Simulation summary

Q: What does hybrid DFT (HSE06) give for the (100) surface of TaGeSb [P4/nmm] (5.6 Å film)?
A: The electron work function is 4.7 eV.

Q: What does DFT (LDA) give for an atomically thin sheet of MgZnBi [C2/m] (3 ML)?
A: The electron work function is 4.3 eV.

Q: What does rMS-RPBEl give for the (11-20) AuSn2Bi surface [R-3m] (6.4 Å thick film)?
A: The electron work function is 4.1 eV.

Q: What does MS-PBEl give for a slab model of the (010) surface of Au3In2Sn (≈8-Å-thick layer, indices in the ordered crystal's lattice basis)?
A: The electron work function is 3.9 eV.

Q: What does DFT (r2SCAN) give for the (10-10) surface of PdRhSe3 [R-3] (7.3 Å film)?
A: The electron work function is 5.2 eV.

Q: What does rVV10 give for a slab model of the (0001) surface of BaSn3 (thickness ≈ 8 Å, Pb substituted for the outermost Sn)?
A: The electron work function is 3.8 eV.

Task: estimate the DFT (LDA) result for an atomically thin sheet of NbMoS3Se (remark: doubtful).
Answer: electron work function 6.0 eV

Task: estimate the hybrid DFT (HSE06) result for the (110) TaPd surface [P4/nmm] (9.3 Å thick film).
Answer: electron work function 4.5 eV

Q: What does hybrid DFT (HSE06) give for As substituting for Se (site 2 of 2) in a sheet of Mo2SSe2Te (1 in 12) (remark: doubtful)?
A: The electron work function is 5.0 eV.

Q: What does DFT (r2SCAN) give for the (001) surface of Au4Al [P213] (13.8 Å film)?
A: The electron work function is 4.8 eV.

Task: estimate the r2SCAN+D3(BJ)-ATM result for the (11-20) surface of IrO3 [R-3c] (7.2 Å film).
Answer: electron work function 6.8 eV

Q: What does hybrid DFT (HSE06) give for the (11-20) surface of YCu2As2 [P-3m1] (4.0 Å film)?
A: The electron work function is 4.6 eV.

Task: estimate the DFT (r2SCAN) result for a slab model of the (100) surface of Ta4W (approx. thickness: 7 Å, orientation: {210} (parent cubic basis)).
Answer: electron work function 4.0 eV

Task: estimate the hybrid DFT (HSE06) result for the (001) tetragonal yttrium dicarbide surface (12.3 Å thick film).
Answer: electron work function 4.1 eV

Task: estimate the DFT (LDA) result for the (110) MgHfPtZn surface [F-43m] (4.5 Å thick film).
Answer: electron work function 3.7 eV

Q: What does r2SCAN+SOC give for the (311) RhSn2 surface [Fm-3m] (11.4 Å thick film)?
A: The electron work function is 4.6 eV.

Task: estimate the BEEF-vdW result for a slab model of the (110) surface of VFe2Pt3 (t_film ≈ 8 Å, surface ∥ parent {110}_tet, Os replacing the outermost Fe) (remark: doubtful).
Answer: electron work function 5.3 eV

Q: What does optB88-vdW give for the (100) ZrPd2Al5 surface [I4/mmm] (4.1 Å thick film)?
A: The electron work function is 4.1 eV.

Q: What does r2SCAN+SOC give for the (100) RuIr5 surface [Cmmm] (3.8 Å thick film)?
A: The electron work function is 5.5 eV.

Q: What does DFT (LDA) give for an atomically thin sheet of VSe2 (vanadium(IV) selenide) [Cmce] (number of layers: 1)?
A: The electron work function is 5.8 eV.
Measurements on VSe2 (P-3m1) find a work function of 5 eV (film, 1 layer, 300 K, synchrotron photoemission).

Q: What does DFT (r2SCAN) give for the (100) surface of Mg4PtCu [I422] (6.4 Å film)?
A: The electron work function is 3.2 eV.

Q: What does mBEEF give for the (110) surface of MnFe3Co [Imm2] (6.0 Å film) (remark: doubtful)?
A: The electron work function is 4.9 eV.

Task: estimate the DFT (r2SCAN) result for the (0001) CaAu3Zn3 surface [P63/m] (8.4 Å thick film).
Answer: electron work function 3.7 eV

Task: estimate the hybrid DFT (HSE06) result for the (010) InAu2SnBi surface [C2/m] (6.7 Å thick film).
Answer: electron work function 4.3 eV

Q: What does hybrid DFT (HSE06) give for the (001) YZr5Zn6 surface [Immm] (14.1 Å thick film)?
A: The electron work function is 4.1 eV.

Q: What does BLYP give for the (10-10) surface of MnHfSb2 [P-3m1] (6.9 Å film)?
A: The electron work function is 4.2 eV.

Q: What does DFT (r2SCAN) give for the (010) surface of RuSn4 [Ccce] (11.8 Å film)?
A: The electron work function is 4.0 eV.

Task: estimate the vdW-DF-C09 result for a substitutional Te impurity at the S site (Te_S) (site 2 of 4) in a sheet of TaMo3S4Se4 (1 in every 12 substituted) (remark: doubtful).
Answer: electron work function 5.5 eV

Task: estimate the r2SCAN+SOC result for the (110) surface of MoP [I41md] (4.5 Å film).
Answer: electron work function 4.9 eV

Q: What does r2SCAN+rVV10 give for the (001) SrY2Ni4Ga2 surface [C2/m] (7.8 Å thick film)?
A: The electron work function is 3.2 eV.

Task: estimate the DFT-PBEsol result for the (110) Zr8N3O2 surface [C2/m] (16.5 Å thick film).
Answer: electron work function 3.1 eV

Q: What does DFT-PBEsol give for the (110) surface of La5AgIn4 [P4/mmm] (10.4 Å film)?
A: The electron work function is 2.9 eV.